Computed values

rigid-ion Morse (force field) predicts that Ca₄ZnO₅ (I4) (+1% biaxial strain parallel to (001)) has an elastic strain energy of 2.267 meV atom⁻¹ and an average in-plane stress (σ_xx + σ_yy)/2 (tensile > 0) of 2.758 GPa.
PET-OMat-S+D3(BJ) (machine-learned potential) gives alpha-cristobalite SiO₂ (P4₁2₁2) a volume per atom of 13.9 Å3/atom. Experimentally, it has a volume of 14.11 Å³/atom (10 K, diffraction).